Relaxed structures from a DFT study of Si on O's site in La2O3 (Ia-3)

They can include metastable forms and reference structures, such as a clean host or a free molecule. Learned potentials proposed many of the starting structures, and made any amorphous part.

A periodic cell (La64O95Si, charge -2), relaxed in r2SCAN:
160
Lattice="-11.3787 -11.3787 0 -11.3787 0 -11.3787 0 -11.3787 -11.3787" pbc="T T T"
O -12.931 -12.827 -21.657
O -15.938 -15.472 -21.281
O -18.544 -18.23 -21.204
La -13.962 -11.393 -19.982
La -14.58 -17.052 -19.91
La -17.1 -14.2 -19.591
La -11.338 -8.574 -19.542
O -9.879 -10.324 -18.95
O -18.519 -15.878 -18.657
O -15.661 -12.532 -18.657
O -18.082 -21.31 -18.624
O -12.639 -13.036 -18.612
O -15.922 -18.658 -18.529
O -20.995 -18.462 -18.43
O -13.098 -10.006 -18.387
O -15.497 -15.601 -18.247
La -19.714 -20.106 -17.306
La -11.392 -11.47 -17.251
La -14.236 -19.581 -17.065
La -17.061 -17.047 -17.067
La -11.396 -17.044 -17.068
La -19.925 -14.568 -17.064
La -14.259 -13.9 -17.085
La -14.059 -8.284 -16.947
La -11.259 -5.904 -16.92
Si -10.729 -9.071 -16.028
O -15.471 -21.312 -15.911
O -18.551 -18.514 -15.927
O -12.98 -15.612 -15.92
O -9.788 -12.811 -15.914
O -15.493 -9.926 -15.873
O -12.531 -18.649 -15.615
O -18.22 -15.493 -15.6
O -15.922 -12.959 -15.605
O -15.581 -18.23 -15.482
O -9.926 -15.896 -15.479
O -12.862 -12.602 -15.548
O -7.138 -10.223 -15.529
O -21.257 -15.9 -15.444
O -12.749 -7.065 -15.37
La -17.069 -19.928 -14.573
La -11.388 -14.192 -14.568
La -8.924 -11.269 -14.272
La -19.604 -17.145 -14.232
La -13.889 -17.063 -14.228
La -14.485 -11.362 -14.244
La -3.169 -11.383 -14.217
La -13.977 -5.583 -14.193
La -11.38 -19.911 -13.905
La -17.056 -14.245 -13.902
La -5.743 -14.178 -13.885
La -11.531 -8.362 -13.527
O -12.834 -21.598 -12.979
O -9.922 -18.227 -12.988
O -18.516 -12.559 -12.988
O -7.216 -12.466 -12.999
O -15.595 -15.928 -12.95
O -21.571 -12.956 -12.855
O -10.271 -12.898 -12.859
O -4.525 -9.788 -12.859
O -12.546 -15.463 -12.848
O -12.936 -10.223 -12.806
O -15.933 -9.803 -12.831
O -6.85 -7.318 -12.825
O -9.916 -6.706 -12.787
O -12.564 -4.011 -12.791
O -12.971 -18.528 -12.556
O -15.448 -12.858 -12.556
O -18.632 -15.644 -12.543
O -7.329 -15.571 -12.532
O -4.153 -12.798 -12.515
O -9.844 -9.859 -12.475
O -13.136 -6.998 -12.356
La -8.548 -19.584 -11.382
La -11.383 -17.069 -11.387
La -5.721 -17.038 -11.378
La -14.222 -14.569 -11.359
La -19.899 -13.93 -11.411
La -8.586 -13.837 -11.409
La -22.728 -11.363 -11.371
La -17.045 -11.413 -11.406
La -5.746 -11.323 -11.406
La -2.84 -8.861 -11.388
La -5.673 -5.708 -11.372
La -14.263 -3.122 -11.359
La -11.412 -11.371 -11.34
La -14.301 -8.865 -11.312
La -8.547 -8.165 -11.327
La -11.415 -5.596 -11.295
O -9.845 -15.547 -10.278
O -18.634 -9.932 -10.281
O -12.986 -12.855 -10.181
O -7.295 -9.889 -10.188
O -4.086 -7.165 -10.19
O -15.547 -7.135 -10.187
O -9.783 -4.218 -10.182
O -10.242 -18.641 -9.97
O -18.178 -13.044 -9.963
O -1.174 -9.785 -9.96
O -15.885 -15.531 -9.898
O -6.878 -12.94 -9.939
O -12.565 -9.779 -9.865
O -10.246 -7.247 -9.86
O -9.881 -1.21 -9.854
O -12.837 -15.932 -9.78
O -9.936 -12.53 -9.769
O -15.618 -10.235 -9.781
O -4.274 -10.206 -9.835
O -7.139 -6.833 -9.757
O -12.875 -4.468 -9.738
La -17.083 -8.534 -8.884
La -11.372 -2.818 -8.875
La -11.385 -14.247 -8.828
La -5.666 -8.526 -8.823
La -8.851 -17.003 -8.601
La -19.522 -11.44 -8.589
La -13.906 -11.39 -8.505
La -8.216 -11.366 -8.525
La -8.863 -5.679 -8.501
La -3.12 -5.746 -8.473
La -11.394 -8.524 -8.183
La -5.662 -2.898 -8.198
O -15.588 -12.589 -7.272
O -9.923 -10.208 -7.27
O -12.86 -6.836 -7.274
O -7.142 -4.559 -7.253
O -1.409 -6.87 -7.176
O -10.208 -15.483 -7.135
O -12.532 -12.949 -7.139
O -6.859 -9.783 -7.139
O -4.475 -7.316 -7.113
O -10.214 -4.078 -7.139
O -7.299 -12.827 -6.846
O -12.973 -9.914 -6.828
O -9.807 -7.137 -6.821
O -4.085 -4.265 -6.833
O -7.243 -1.527 -6.848
La -14.186 -13.929 -5.675
La -11.381 -11.379 -5.68
La -5.691 -11.369 -5.675
La -8.544 -8.859 -5.68
La -5.658 -5.74 -5.671
La -8.518 -3.175 -5.674
La -5.682 -0.051 -5.684
O -9.794 -12.835 -4.54
O -7.297 -7.157 -4.529
O -1.541 -4.186 -4.511
O -10.225 -9.794 -4.227
O -6.843 -4.11 -4.215
O -4.502 -1.62 -4.207
O -12.834 -12.524 -4.1
O -7.167 -10.216 -4.108
O -4.29 -6.844 -4.05
La -11.372 -14.232 -3.177
La -5.692 -8.535 -3.161
La -8.86 -11.389 -2.852
La -8.211 -5.683 -2.849
O -6.859 -7.247 -1.464
O -4.318 -4.429 -1.539
O -9.786 -9.909 -1.186

A periodic cell (La64O95Si), relaxed in r2SCAN:
160
Lattice="-11.3787 -11.3787 0 -11.3787 0 -11.3787 0 -11.3787 -11.3787" pbc="T T T"
O -12.919 -12.866 -21.662
O -15.902 -15.487 -21.318
O -18.507 -18.222 -21.229
La -13.973 -11.427 -20.018
La -14.559 -17.063 -19.904
La -17.072 -14.221 -19.61
La -11.379 -8.535 -19.553
O -18.499 -15.882 -18.656
O -15.646 -12.559 -18.657
O -12.599 -12.989 -18.551
O -9.91 -10.244 -18.613
O -18.191 -21.187 -18.543
O -15.922 -18.647 -18.517
O -20.927 -18.459 -18.451
O -13.178 -10.007 -18.455
O -15.483 -15.605 -18.241
La -11.512 -11.417 -17.179
La -8.455 -8.724 -17.181
La -14.239 -19.58 -17.055
La -22.628 -17.12 -17.094
La -17.054 -17.041 -17.057
La -11.392 -17.047 -17.051
La -19.889 -14.55 -17.068
La -14.269 -13.904 -17.064
La -17.07 -11.379 -17.063
La -5.712 -11.39 -17.046
Si -11.322 -8.604 -16.171
O -15.517 -21.298 -15.901
O -18.608 -18.51 -15.926
O -12.976 -15.598 -15.905
O -9.822 -12.726 -15.894
O -15.492 -9.92 -15.903
O -12.544 -18.64 -15.608
O -18.219 -15.479 -15.591
O -15.921 -12.953 -15.592
O -15.605 -18.231 -15.466
O -21.263 -15.91 -15.487
O -9.92 -15.859 -15.469
O -12.874 -12.565 -15.514
O -7.253 -10.186 -15.495
O -12.434 -7.37 -15.443
La -17.086 -19.91 -14.551
La -11.402 -14.195 -14.551
La -19.6 -17.092 -14.216
La -13.901 -17.057 -14.219
La -14.519 -11.354 -14.22
La -8.85 -11.398 -14.171
La -3.173 -11.38 -14.221
La -13.867 -5.694 -14.216
La -11.378 -19.905 -13.91
La -17.067 -14.218 -13.883
La -5.682 -14.229 -13.893
La -11.419 -8.493 -13.404
O -12.845 -21.587 -12.99
O -9.918 -18.219 -12.988
O -18.529 -12.536 -12.95
O -7.189 -12.522 -13.009
O -15.608 -15.904 -12.947
O -4.54 -9.798 -12.859
O -12.552 -15.457 -12.847
O -21.578 -12.975 -12.847
O -10.22 -12.95 -12.828
O -12.89 -10.276 -12.789
O -15.918 -9.786 -12.824
O -6.84 -7.277 -12.821
O -9.881 -6.76 -12.794
O -12.52 -4.103 -12.831
O -12.973 -18.524 -12.557
O -18.657 -15.608 -12.53
O -7.261 -15.601 -12.526
O -15.475 -12.83 -12.533
O -4.121 -12.836 -12.525
O -9.767 -9.93 -12.476
O -13.041 -7.087 -12.392
La -8.543 -19.583 -11.397
La -17.06 -17.051 -11.363
La -11.392 -17.074 -11.386
La -14.231 -14.546 -11.368
La -19.905 -13.893 -11.372
La -8.547 -13.903 -11.376
La -17.076 -11.386 -11.375
La -5.712 -11.356 -11.396
La -2.839 -8.852 -11.394
La -17.04 -5.705 -11.407
La -14.213 -3.17 -11.391
La -11.397 -11.434 -11.287
La -14.284 -8.894 -11.287
La -8.485 -8.167 -11.3
La -11.367 -5.614 -11.284
O -9.842 -15.57 -10.276
O -12.978 -12.853 -10.165
O -18.665 -9.914 -10.219
O -7.266 -9.905 -10.196
O -15.506 -7.158 -10.182
O -4.096 -7.147 -10.211
O -9.775 -4.203 -10.155
O -10.231 -18.653 -9.963
O -1.153 -9.787 -9.966
O -15.911 -15.476 -9.901
O -18.226 -12.964 -9.903
O -6.859 -12.956 -9.939
O -4.263 -10.212 -9.85
O -12.536 -9.802 -9.861
O -10.216 -7.261 -9.861
O -12.851 -15.912 -9.796
O -9.917 -12.568 -9.751
O -15.624 -10.231 -9.754
O -9.91 -1.14 -9.792
O -7.137 -6.833 -9.748
O -12.843 -4.487 -9.748
La -17.089 -8.523 -8.86
La -11.392 -14.253 -8.832
La -5.663 -8.532 -8.842
La -11.366 -2.815 -8.849
La -8.8 -17.008 -8.632
La -19.586 -11.377 -8.526
La -13.907 -11.386 -8.478
La -8.201 -11.375 -8.522
La -8.852 -5.675 -8.466
La -3.159 -5.694 -8.514
La -11.382 -8.528 -8.171
La -5.688 -2.845 -8.183
O -9.913 -10.217 -7.264
O -12.852 -6.84 -7.258
O -1.435 -6.813 -7.276
O -10.191 -15.481 -7.152
O -15.61 -12.547 -7.233
O -7.149 -4.517 -7.228
O -12.549 -12.973 -7.125
O -6.846 -9.788 -7.144
O -4.51 -7.288 -7.136
O -10.211 -4.073 -7.117
O -7.278 -12.835 -6.856
O -12.969 -9.918 -6.811
O -9.802 -7.138 -6.806
O -4.104 -4.229 -6.836
O -7.275 -1.462 -6.838
La -14.212 -13.922 -5.661
La -11.376 -11.386 -5.675
La -8.53 -8.861 -5.677
La -2.807 -8.295 -5.71
La -5.66 -5.696 -5.668
La -8.534 -3.14 -5.663
O -9.787 -12.844 -4.535
O -7.259 -7.144 -4.528
O -1.545 -4.275 -4.533
O -10.22 -9.798 -4.23
O -6.848 -4.094 -4.213
O -4.531 -1.592 -4.209
O -12.838 -12.56 -4.088
O -7.154 -10.212 -4.101
O -4.177 -6.865 -4.1
La -11.358 -14.242 -3.179
La -5.676 -8.531 -3.175
La -8.859 -11.382 -2.848
La -8.205 -5.683 -2.845
O -4.198 -4.528 -1.628
O -6.845 -7.262 -1.483
O -9.787 -9.911 -1.186
La -11.369 -11.363 -0.017

A periodic cell (La64O95Si, charge +2), relaxed in r2SCAN:
160
Lattice="-11.3787 -11.3787 0 -11.3787 0 -11.3787 0 -11.3787 -11.3787" pbc="T T T"
O -12.986 -12.829 -21.591
O -15.923 -15.502 -21.3
O -18.501 -18.233 -21.18
La -13.956 -11.368 -19.95
La -14.557 -17.063 -19.912
La -17.077 -14.219 -19.591
La -11.398 -8.511 -19.594
O -18.522 -15.905 -18.649
O -15.635 -12.536 -18.647
O -9.885 -10.175 -18.585
O -18.216 -21.123 -18.531
O -15.921 -18.631 -18.538
O -12.613 -13.026 -18.528
O -12.938 -9.963 -18.264
O -21.172 -18.534 -18.21
O -15.46 -15.578 -18.208
La -11.339 -11.504 -17.344
La -8.416 -8.8 -17.16
La -14.242 -19.583 -17.073
La -17.061 -17.049 -17.062
La -11.415 -17.034 -17.079
La -19.923 -14.541 -17.075
La -14.296 -13.9 -17.068
La -5.704 -11.397 -17.059
O -15.594 -9.888 -15.965
O -15.543 -21.286 -15.914
O -18.657 -18.517 -15.936
O -12.976 -15.516 -15.876
O -9.813 -12.822 -15.947
O -12.565 -18.617 -15.616
O -18.244 -15.484 -15.601
O -15.991 -12.973 -15.623
O -12.48 -7.24 -15.601
O -15.626 -18.23 -15.476
O -21.31 -15.903 -15.488
O -9.927 -15.899 -15.481
O -7.313 -10.188 -15.506
O -12.872 -12.232 -15.393
La -17.097 -19.908 -14.545
La -11.323 -14.261 -14.456
Si -11.861 -11.235 -14.391
La -13.912 -17.054 -14.22
La -19.584 -17.036 -14.232
La -14.918 -11.366 -14.249
La -3.177 -11.36 -14.23
La -13.91 -5.649 -14.247
La -8.841 -11.527 -14.131
La -11.391 -19.888 -13.903
La -17.127 -14.252 -13.867
La -5.66 -14.233 -13.908
La -11.374 -8.307 -13.854
O -12.868 -10.287 -13.337
O -12.854 -21.572 -12.967
O -9.923 -18.208 -12.956
O -15.63 -15.908 -12.959
O -7.096 -12.557 -12.96
O -18.56 -12.525 -12.956
O -4.539 -9.771 -12.856
O -9.909 -6.774 -12.943
O -12.553 -15.48 -12.829
O -21.625 -12.951 -12.831
O -15.97 -9.772 -12.841
O -6.87 -7.258 -12.849
O -12.55 -4.108 -12.84
O -9.947 -13.307 -12.741
O -4.084 -12.831 -12.55
O -9.803 -9.903 -12.604
O -12.945 -7.194 -12.557
O -12.974 -18.511 -12.543
O -7.197 -15.651 -12.544
O -18.685 -15.589 -12.53
O -15.566 -12.851 -12.511
La -11.405 -22.73 -11.382
La -8.544 -19.578 -11.388
La -11.382 -17.069 -11.368
La -14.243 -14.559 -11.377
La -19.951 -13.877 -11.378
La -11.292 -11.511 -11.392
La -5.682 -11.362 -11.383
La -14.246 -8.885 -11.386
La -2.858 -8.834 -11.39
La -8.535 -8.199 -11.375
La -17.038 -5.724 -11.406
La -5.706 -5.688 -11.366
La -14.237 -3.16 -11.383
La -8.409 -14.024 -11.282
La -17.128 -11.384 -11.343
La -11.388 -5.645 -11.343
O -12.929 -12.856 -10.269
O -9.785 -15.658 -10.169
O -18.664 -9.91 -10.194
O -7.288 -9.899 -10.244
O -15.419 -7.197 -10.242
O -4.126 -7.138 -10.215
O -9.823 -4.207 -10.214
O -12.518 -9.832 -10.037
O -10.217 -18.666 -9.908
O -15.924 -15.479 -9.91
O -18.267 -12.953 -9.904
O -6.78 -12.906 -9.878
O -1.184 -9.779 -9.915
O -10.234 -7.257 -9.927
O -12.855 -15.913 -9.788
O -9.908 -12.564 -9.799
O -15.592 -10.215 -9.826
O -4.241 -10.194 -9.796
O -7.173 -6.845 -9.791
O -12.857 -4.523 -9.794
O -9.947 -1.127 -9.75
La -11.375 -14.25 -8.863
La -17.043 -8.523 -8.881
La -5.703 -8.518 -8.861
La -11.402 -2.853 -8.88
La -13.882 -11.393 -8.569
La -8.227 -11.357 -8.562
La -8.842 -17.087 -8.526
La -19.583 -11.382 -8.545
La -8.88 -5.682 -8.528
La -3.183 -5.692 -8.528
La -11.406 -8.527 -8.24
La -5.699 -2.847 -8.205
O -15.624 -12.511 -7.288
O -9.948 -10.192 -7.3
O -1.47 -6.869 -7.267
O -12.864 -6.839 -7.281
O -7.16 -4.53 -7.275
O -10.21 -15.484 -7.155
O -12.55 -12.964 -7.179
O -6.901 -9.77 -7.174
O -10.234 -4.078 -7.156
O -4.511 -7.294 -7.137
O -7.317 -12.833 -6.88
O -12.993 -9.908 -6.9
O -9.844 -7.13 -6.862
O -4.115 -4.217 -6.855
O -7.292 -1.447 -6.855
La -5.778 -11.352 -5.755
La -11.389 -17.027 -5.714
La -14.234 -13.872 -5.705
La -11.392 -11.369 -5.708
La -8.587 -8.837 -5.704
La -2.828 -8.236 -5.677
La -5.685 -5.682 -5.701
La -8.534 -3.181 -5.694
O -9.814 -12.834 -4.536
O -7.298 -7.127 -4.546
O -1.607 -4.208 -4.537
O -10.253 -9.782 -4.24
O -6.848 -4.094 -4.232
O -4.544 -1.566 -4.241
O -12.854 -12.522 -4.122
O -7.192 -10.203 -4.123
O -4.21 -6.846 -4.117
La -11.392 -14.205 -3.177
La -5.756 -8.482 -3.216
La -8.89 -11.362 -2.852
La -8.213 -5.669 -2.842
O -4.203 -4.532 -1.593
O -6.867 -7.272 -1.477
O -9.81 -9.899 -1.162

A periodic cell (La64O95Si, charge +4), relaxed in r2SCAN:
160
Lattice="-11.3787 -11.3787 0 -11.3787 0 -11.3787 0 -11.3787 -11.3787" pbc="T T T"
O -13.017 -12.84 -21.574
O -15.943 -15.504 -21.3
O -18.542 -18.22 -21.182
La -14.578 -17.066 -19.914
La -13.953 -11.373 -19.934
La -17.087 -14.24 -19.582
La -11.403 -8.524 -19.582
O -18.537 -15.909 -18.65
O -15.634 -12.555 -18.641
O -18.216 -21.129 -18.542
O -15.946 -18.626 -18.532
O -12.594 -13.017 -18.482
O -9.884 -10.178 -18.516
O -21.173 -18.52 -18.231
O -15.472 -15.576 -18.211
O -12.917 -9.983 -18.21
La -11.327 -11.518 -17.3
La -19.76 -20.114 -17.219
La -14.268 -19.592 -17.068
La -17.074 -17.035 -17.052
La -19.944 -14.538 -17.068
La -14.327 -13.913 -17.087
O -15.561 -21.292 -15.9
O -18.656 -18.494 -15.927
O -12.978 -15.533 -15.89
O -9.781 -12.835 -15.895
O -15.571 -9.913 -15.943
O -12.586 -18.631 -15.616
O -18.253 -15.464 -15.599
O -15.952 -12.973 -15.608
O -12.461 -7.29 -15.616
O -15.633 -18.225 -15.463
O -9.917 -15.971 -15.507
O -21.324 -15.906 -15.497
O -7.331 -10.137 -15.524
O -12.771 -12.323 -15.209
La -11.386 -14.438 -14.594
La -17.091 -19.879 -14.538
Si -11.78 -11.315 -14.285
La -13.935 -17.093 -14.204
La -19.592 -17.016 -14.224
La -14.883 -11.381 -14.217
La -8.759 -11.387 -14.215
La -3.207 -11.377 -14.225
La -13.93 -5.664 -14.245
La -11.412 -19.915 -13.904
La -5.71 -14.254 -13.91
La -17.131 -14.245 -13.857
La -11.37 -8.308 -13.837
O -10.966 -12.399 -13.268
O -12.762 -10.45 -13.222
O -12.887 -21.591 -12.957
O -9.948 -18.226 -12.955
O -15.598 -15.886 -12.948
O -7.307 -12.6 -12.937
O -18.574 -12.529 -12.946
O -9.924 -6.764 -12.941
O -12.488 -15.498 -12.841
O -21.643 -12.966 -12.822
O -15.952 -9.781 -12.837
O -4.595 -9.803 -12.842
O -6.858 -7.235 -12.85
O -12.586 -4.128 -12.834
O -9.766 -9.841 -12.642
O -12.955 -7.231 -12.567
O -13.006 -18.531 -12.54
O -18.677 -15.585 -12.52
O -7.289 -15.62 -12.52
O -15.577 -12.843 -12.497
O -4.175 -12.843 -12.549
La -8.569 -19.593 -11.384
La -11.412 -17.113 -11.354
La -17.065 -17.047 -11.363
La -14.215 -14.517 -11.386
La -19.964 -13.886 -11.373
La -5.7 -11.361 -11.37
La -0.045 -11.369 -11.378
La -2.879 -8.859 -11.381
La -14.325 -8.84 -11.355
La -8.512 -8.166 -11.374
La -14.266 -3.165 -11.382
La -8.431 -13.988 -11.262
La -17.153 -11.386 -11.335
La -11.407 -5.652 -11.332
La -11.327 -11.25 -11.148
O -9.801 -15.605 -10.23
O -12.922 -12.766 -10.222
O -18.697 -9.915 -10.185
O -7.305 -9.922 -10.234
O -15.475 -7.171 -10.247
O -4.127 -7.147 -10.209
O -9.843 -4.22 -10.208
O -12.607 -9.727 -9.959
O -10.234 -18.663 -9.898
O -15.892 -15.452 -9.924
O -18.283 -12.955 -9.895
O -6.862 -13.014 -9.924
O -9.89 -12.568 -9.895
O -1.206 -9.786 -9.896
O -10.239 -7.282 -9.925
O -12.856 -15.874 -9.792
O -15.636 -10.195 -9.809
O -4.273 -10.236 -9.797
O -7.162 -6.836 -9.789
O -12.883 -4.528 -9.793
O -9.97 -1.136 -9.736
La -11.408 -14.228 -8.86
La -17.085 -8.509 -8.878
La -5.707 -8.517 -8.855
La -11.414 -2.866 -8.872
La -8.869 -17.06 -8.542
La -19.602 -11.4 -8.537
La -13.955 -11.374 -8.51
La -8.222 -11.355 -8.53
La -8.879 -5.687 -8.534
La -3.181 -5.688 -8.533
La -11.416 -8.506 -8.197
La -5.703 -2.857 -8.212
O -15.649 -12.519 -7.265
O -9.966 -10.234 -7.329
O -1.473 -6.88 -7.28
O -12.882 -6.841 -7.276
O -7.164 -4.535 -7.277
O -10.232 -15.471 -7.173
O -12.583 -12.965 -7.168
O -6.901 -9.796 -7.17
O -4.518 -7.3 -7.144
O -10.241 -4.094 -7.148
O -7.311 -12.838 -6.885
O -13.011 -9.912 -6.868
O -9.841 -7.151 -6.86
O -4.124 -4.228 -6.858
O -7.298 -1.455 -6.845
La -11.402 -17.026 -5.718
La -14.254 -13.893 -5.687
La -11.417 -11.383 -5.69
La -5.771 -11.366 -5.729
La -8.584 -8.864 -5.694
La -2.839 -8.237 -5.684
La -11.41 -5.717 -5.732
La -5.688 -5.7 -5.704
La -8.522 -3.199 -5.704
La -5.707 -0.022 -5.694
O -9.836 -12.842 -4.529
O -7.296 -7.163 -4.548
O -1.625 -4.234 -4.531
O -10.26 -9.789 -4.244
O -6.862 -4.129 -4.222
O -4.592 -1.576 -4.227
O -12.884 -12.544 -4.109
O -7.194 -10.222 -4.119
O -4.212 -6.866 -4.121
La -11.409 -14.219 -3.166
La -5.751 -8.506 -3.211
La -8.905 -11.377 -2.843
La -8.217 -5.73 -2.847
O -4.252 -4.536 -1.613
O -6.875 -7.283 -1.472
O -9.839 -9.914 -1.159
La -5.706 -5.709 -0.019

A periodic cell (La64O95Si, charge -1, atomic moments summing to 0.4 μB), relaxed in r2SCAN:
160
Lattice="-11.3787 -11.3787 0 -11.3787 0 -11.3787 0 -11.3787 -11.3787" pbc="T T T"
O -12.913 -12.864 -21.671
O -15.902 -15.491 -21.318
O -18.508 -18.228 -21.239
La -13.954 -11.423 -20.016
La -14.557 -17.066 -19.906
La -17.065 -14.224 -19.609
La -11.369 -8.539 -19.575
O -9.911 -10.259 -18.77
O -18.496 -15.883 -18.667
O -15.636 -12.556 -18.668
O -18.177 -21.228 -18.562
O -12.586 -12.985 -18.567
O -15.907 -18.659 -18.526
O -20.976 -18.458 -18.474
O -13.158 -9.993 -18.454
O -15.479 -15.61 -18.245
La -11.474 -11.36 -17.164
La -8.502 -8.753 -17.191
La -14.231 -19.586 -17.062
La -22.62 -17.155 -17.073
La -17.068 -17.064 -17.071
La -11.383 -17.052 -17.061
La -19.888 -14.553 -17.074
La -14.242 -13.898 -17.083
La -17.054 -11.385 -17.069
La -5.712 -11.395 -17.059
Si -11.239 -8.632 -16.099
O -15.498 -21.306 -15.916
O -18.594 -18.522 -15.916
O -12.967 -15.607 -15.92
O -9.808 -12.769 -15.897
O -15.496 -9.925 -15.906
O -12.533 -18.647 -15.617
O -18.216 -15.492 -15.604
O -15.908 -12.959 -15.606
O -15.591 -18.234 -15.482
O -21.257 -15.889 -15.486
O -9.914 -15.881 -15.478
O -12.863 -12.578 -15.516
O -7.208 -10.204 -15.496
O -12.486 -7.326 -15.453
La -17.081 -19.917 -14.57
La -11.39 -14.198 -14.564
La -19.615 -17.123 -14.236
La -13.892 -17.063 -14.232
La -14.497 -11.35 -14.235
La -8.867 -11.372 -14.211
La -3.172 -11.384 -14.231
La -13.872 -5.689 -14.221
La -11.374 -19.912 -13.919
La -17.059 -14.231 -13.901
La -5.686 -14.224 -13.9
La -11.437 -8.471 -13.387
O -12.836 -21.598 -13.002
O -9.912 -18.226 -13.002
O -15.599 -15.915 -12.959
O -18.52 -12.544 -12.972
O -7.189 -12.516 -13.019
O -12.549 -15.463 -12.856
O -21.57 -12.973 -12.862
O -4.532 -9.805 -12.869
O -10.23 -12.946 -12.834
O -12.899 -10.279 -12.775
O -15.919 -9.789 -12.83
O -6.839 -7.298 -12.824
O -9.882 -6.746 -12.773
O -12.517 -4.089 -12.825
O -12.966 -18.53 -12.569
O -18.644 -15.622 -12.545
O -7.265 -15.601 -12.535
O -15.462 -12.841 -12.547
O -4.121 -12.836 -12.529
O -9.772 -9.924 -12.473
O -13.071 -7.064 -12.373
La -8.536 -19.587 -11.404
La -17.055 -17.064 -11.382
La -11.385 -17.074 -11.399
La -14.226 -14.557 -11.374
La -19.895 -13.909 -11.394
La -8.543 -13.892 -11.393
La -17.062 -11.399 -11.392
La -5.713 -11.354 -11.409
La -2.837 -8.861 -11.408
La -17.039 -5.705 -11.411
La -14.214 -3.17 -11.391
La -11.394 -11.432 -11.296
La -14.292 -8.894 -11.287
La -8.49 -8.169 -11.304
La -11.371 -5.606 -11.277
O -9.836 -15.569 -10.289
O -12.975 -12.861 -10.173
O -18.652 -9.922 -10.247
O -7.264 -9.909 -10.198
O -15.516 -7.16 -10.179
O -4.089 -7.159 -10.218
O -9.766 -4.208 -10.162
O -10.227 -18.65 -9.989
O -1.159 -9.793 -9.986
O -15.904 -15.493 -9.912
O -18.205 -12.992 -9.932
O -6.853 -12.958 -9.946
O -4.258 -10.218 -9.857
O -12.541 -9.802 -9.858
O -10.218 -7.264 -9.858
O -12.844 -15.924 -9.803
O -9.913 -12.571 -9.756
O -15.625 -10.238 -9.757
O -7.129 -6.839 -9.755
O -9.894 -1.168 -9.829
O -12.843 -4.48 -9.739
La -17.099 -8.532 -8.854
La -11.385 -14.262 -8.837
La -5.653 -8.537 -8.845
La -11.357 -2.805 -8.849
La -8.803 -17.015 -8.634
La -19.57 -11.393 -8.552
La -13.904 -11.396 -8.488
La -8.196 -11.381 -8.531
La -8.846 -5.68 -8.484
La -3.152 -5.709 -8.512
La -11.377 -8.534 -8.177
La -5.678 -2.861 -8.196
O -9.907 -10.223 -7.272
O -12.843 -6.846 -7.269
O -1.437 -6.823 -7.266
O -10.177 -15.477 -7.16
O -15.602 -12.56 -7.248
O -6.841 -9.795 -7.151
O -7.142 -4.532 -7.242
O -12.539 -12.972 -7.134
O -4.506 -7.295 -7.14
O -10.203 -4.086 -7.129
O -7.27 -12.836 -6.863
O -12.964 -9.924 -6.82
O -9.792 -7.144 -6.816
O -4.098 -4.237 -6.84
O -7.265 -1.487 -6.847
La -14.203 -13.927 -5.67
La -11.372 -11.388 -5.682
La -8.523 -8.867 -5.687
La -2.767 -8.3 -5.686
La -5.653 -5.71 -5.676
La -8.53 -3.151 -5.669
O -9.783 -12.839 -4.546
O -7.261 -7.152 -4.537
O -1.548 -4.256 -4.526
O -10.214 -9.798 -4.239
O -6.84 -4.102 -4.221
O -4.52 -1.603 -4.217
O -12.834 -12.553 -4.1
O -7.151 -10.218 -4.113
O -4.193 -6.86 -4.093
La -11.357 -14.243 -3.186
La -5.671 -8.536 -3.183
La -8.852 -11.387 -2.86
La -8.199 -5.686 -2.856
O -4.209 -4.516 -1.621
O -6.841 -7.264 -1.491
O -9.781 -9.915 -1.197
La -11.356 -11.371 -0.019
